## ordered Zn0.75Hg0.25Te [P-43m, #215]
PBE results
average volume per atom: 31.2 A^3/atom

## alpha-elemental tin, biaxially strained by -1% in the (001) plane
PBEsol results
average volume per atom: 34.5 A^3/atom
experiment: unstrained Sn (Fd-3m): volume = 34.19 Å³/atom (diffraction)